How well do first-principles methods describe KAu4Sn6 (Fddd)?

### Volume
| source | value | notes |
|---|---|---|
| DFT-r2SCAN | 24.68 Å³/atom | calculated |
| measured | 23.98 Å³/atom | 293 K, diffraction |